Computed values

Crystal	Space group	System	Method	Result	experimental value
RuIrCu6Al8	Cmmm	ε_[100] = +0.5%, uniaxial	GGA-PBE	lattice constant a 6.041 Å; lattice constant b 22.97 Å; lattice constant c 3.108 Å; density 6.857 g/cm³; mean distance to the nearest neighbour 2.582 Å; shortest distance from Cu to its first shell of neighbours 2.574 Å	-
NbSi5C6	P3m1	+0.8% (0001) biaxial strain	GGA-PBEsol	lattice constant a 3.141 Å; lattice constant c 15.61 Å; density 3.803 g/cm³; mean distance to the nearest neighbour 1.915 Å; shortest distance from Si to its first shell of neighbours 1.893 Å; longest distance from Si to its first shell of neighbours 1.922 Å	-
Cs2PbO3	Cmc21	ε_[001] = -1%, uniaxial	GGA-PBE	lattice constant a 11.59 Å; lattice constant b 7.941 Å; lattice constant c 6.123 Å; density 6.140 g/cm³; mean distance to the nearest neighbour 2.437 Å; shortest distance from O to its first shell of neighbours 2.061 Å	Cs2PbO3 (Cmc21): a = 11.32, b = 7.84, c = 6.05 Å (on the paper's own axes)
TiPt3SSe7	P3m1	-1.2% (11-20) biaxial strain	PBE+D3(BJ)	lattice constant a 3.670 Å; lattice constant c 20.16 Å; density 8.522 g/cm³; mean distance to the nearest neighbour 2.499 Å; shortest distance from Ti to its first shell of neighbours 2.457 Å; longest distance from Ti to its first shell of neighbours 2.619 Å	-
Ru2Co	P-3m1	-	GGA-PBE	lattice constant a 2.654 Å; lattice constant c 6.370 Å; density 11.16 g/cm³; mean distance to the nearest neighbour 2.598 Å	-
Mn4Ru2Co9Si5	R-3m	-	GGA-PBE	lattice constant a 4.017 Å; lattice constant c 49.27 Å	-
ZrNbNO3	P21	-	GGA-PBEsol	lattice constant a 5.045 Å; lattice constant b 5.097 Å; lattice constant c 5.276 Å; density 6.104 g/cm³; mean distance to the nearest neighbour 2.016 Å; β of the conventional cell 99.19 °	-
Sb2Te3	Pnma	ε_[001] = -1.2%, uniaxial	PBE+D3(BJ)	lattice constant a 12.57 Å; lattice constant b 4.232 Å; lattice constant c 11.87 Å; density 6.586 g/cm³; mean distance to the nearest neighbour 2.913 Å; shortest distance from Te to its first shell of neighbours 2.858 Å	unstrained Sb2Te3 (trigonal, R-3m): density = 6.505 g/cm³
Bi2SbGaTe6	Cm	+1.5% (100) biaxial strain	rev-vdW-DF2	lattice constant a 20.13 Å; lattice constant b 4.351 Å; lattice constant c 7.601 Å; density 6.936 g/cm³; mean distance to the nearest neighbour 2.975 Å; shortest distance from Bi to its first shell of neighbours 3.096 Å	-
Hf3WO8	Pmmm	+1% (001) biaxial strain	GGA-PBEsol	lattice constant a 3.574 Å; lattice constant b 5.009 Å; lattice constant c 7.020 Å; density 11.20 g/cm³; mean distance to the nearest neighbour 2.152 Å; shortest distance from O to its first shell of neighbours 2.141 Å	-
Ga4Al2P5As	Cm	-1% biaxial strain in the (001) plane	GGA-PBEsol	lattice constant a 14.24 Å; lattice constant b 3.829 Å; lattice constant c 9.306 Å; density 3.825 g/cm³; mean distance to the nearest neighbour 2.354 Å; shortest distance from Al to its first shell of neighbours 2.344 Å	-
CoVNb2O8	Cmm2	-	PBE+U	lattice constant a 6.620 Å; lattice constant b 6.745 Å; lattice constant c 6.181 Å	-